Simulation summary

We ran r2SCAN on Ni<sub>4</sub>Ti<sub>3</sub>Hf (Pm, #6) and found that its V/N is 14.2 Å³ per atom.
When SrGe<sub>2</sub>Cl<sub>4</sub> (P-3m1, #164) is calculated with HSEsol, the magnetic moment per atom is 0.00 μB per atom.
We ran PBE on Na2BaPt2 (P-3m1) and found that its mass density is 6.96 g cm⁻³, its ΔE vs. competing phases is 191 meV atom⁻¹, its cohesive energy per atom is 3.29 eV per atom and its density of states at the Fermi level is 0.02 per eV per atom.
When CoCs<sub>2</sub>O<sub>3</sub> (C2/m, #12) is calculated with r2SCAN+U, the maximum local magnetic moment is 2.84 μ_B, the magnetisation μ<sub>0M</sub> is 0.00 T and the energy gain of the FM state over the most stable alternative spin configuration is -289.3 meV per magnetic atom.
We ran PBE on Tl2SrF4 (Pbam) and found that its mass density is 6.02 g cm⁻³, its ΔE vs. competing phases is 49 meV atom⁻¹ and its cohesive energy per atom is 4.09 eV per atom.
We ran r2SCAN on BaSrNb2O6 (Fm-3m) and found that its mass density is 6.24 g cm⁻³, its ΔE vs. competing phases is 6 meV atom⁻¹, its cohesive energy per atom is 6.47 eV per atom and its density of states at the Fermi level is 0.24 per eV per atom.
When NiFeAs<sub>2</sub> (P2<sub>1</sub>/m, #11) is calculated with r2SCAN, the formation energy from the elements is -0.18 eV per atom.
When LuCu4In (F-43m) is calculated with r2SCAN, the computed band-gap energy is 0.00 eV.
We ran r2SCANh on lithium molybdenum selenide (P-3, #147) and found that its computed band-gap energy is 0.63 eV.
When Bi<sub>3</sub>YO<sub>4</sub>S<sub>2</sub> (Amm2, #38) is calculated with the learned potential PET-MAD, at its own relaxed structure and not DFT's, the V (MLIP-relaxed) is 17.46 Å³ per atom, the E<sub>form</sub> (relaxed and evaluated with an ML potential) is -1.631 eV per atom and the energy above hull after MLIP-only relaxation is 52 meV atom⁻¹.
We ran PBE on zircon-type samarium chromate(V) (remark: 4f moments left out) and found that its magnetic moment per atom is 0.17 μB per atom.
We ran r2SCAN on KCoO3 (Pm-3m) and found that its magnetic moment per atom is 0.82 μB per atom.
When KMn2O3(OH) (P-1) is calculated with r2SCAN+U+rVV10, the formation energy from the elements is -1.80 eV per atom.
We ran r2SCAN+rVV10 on HfGaS<sub>3</sub> (P3m1, #156) and found that its formation energy from the elements is -1.39 eV per atom.
We ran r2SCAN+rVV10 on NbBaO<sub>2</sub>F<sub>3</sub> (P4/nmm, #129) and found that its magnetic moment per atom is 0.00 μB per atom.
We ran PBEsol+DMFT at 600 K with a fixed double counting, paramagnetic on A15 Ti3Hg (Pm-3n) and found that its charge gap of the paramagnetic DMFT solution is 0.0 eV, its DMFT mass enhancement is 1.2, its DMFT-calculated electronic heat capacity coefficient per f.u. is 13.5 mJ/(mol K²), its largest unscreened (instantaneous) local moment along one axis within DMFT is 1.70 μ_B and its maximum persistent local magnetic moment along one axis in the paramagnetic state (DMFT) is 0.2 μ_B.
We ran r2SCAN+rVV10 on MnLuKSe<sub>3</sub> (Cmcm, #63) and found that its magnetic moment per atom is 0.00 μB per atom.
We ran r2SCAN on GaRu<sub>4</sub>Ta<sub>2</sub>Tm (P4/mmm, #123) and found that its formation energy from the elements is -0.53 eV per atom.
We ran r2SCAN on osmium diboride (R-3m, #166) and found that its computed band-gap energy is 0.00 eV. Experiment gives OsB2 (orthorhombic, Pmmn) a band gap of 0 eV (metallic, no gap).
When UGeN (Cmcm, #63) is calculated with PBE, the V/N is 16.7 Å³ per atom.
When RuCrSr<sub>2</sub>O<sub>6</sub> (Cmc2<sub>1</sub>, #36) is calculated with PBE+U, the magnetic moment per atom is 0.00 μB per atom.
We ran r2SCAN on K2NiF4-type Ca2SiO4 (I4/mmm) and found that its mass density is 3.86 g cm⁻³, its ΔE vs. competing phases is 153 meV atom⁻¹ and its cohesive energy per atom is 6.06 eV per atom. In experiments on Ca2SiO4 (orthorhombic), the density is 2.97 g/cm³ (second of two orthorhombic forms listed).
When Hg7O6Cl2 (P-1) is calculated with r2SCAN+D4, the mass density is 9.19 g cm⁻³.
We ran r2SCAN on MnVSb<sub>2</sub> (P-3m1, #164) and found that its V/N is 21.2 Å³ per atom.
We ran HSE06 on Tc<sub>2</sub>CrNaO<sub>6</sub> (Cm, #8) and found that its maximum local magnetic moment is 2.43 μ_B and its magnetisation μ<sub>0M</sub> is 0.00 T.
We ran r2SCAN+U on Mn3CrO6 (P1) and found that its formation energy from the elements is -2.06 eV per atom.
When VFe<sub>3</sub>O<sub>6</sub> (C2/m, #12) is calculated with r2SCAN+U, the formation energy from the elements is -1.87 eV per atom.
We ran r2SCAN+U on CoMnO3(OH) (Pm) and found that its formation energy from the elements is -1.43 eV per atom.
When SnPbCu<sub>8</sub> (Cmcm, #63) is calculated with r2SCAN, the V/N is 15.1 Å³ per atom.
We ran r2SCAN on Y3Ir2PdSn3 (P-62m) and found that its mass density is 9.69 g cm⁻³, its ΔE vs. competing phases is 15 meV atom⁻¹, its cohesive energy per atom is 5.42 eV per atom and its density of states at the Fermi level is 0.38 per eV per atom.
When FeMn<sub>2</sub>CrP<sub>4</sub> (Cc, #9) is calculated with r2SCAN, the formation energy from the elements is -0.50 eV per atom.
We ran HSE06 on dicalcium aluminate (Ima2, #46) and found that its magnetic moment per atom is 0.00 μB per atom.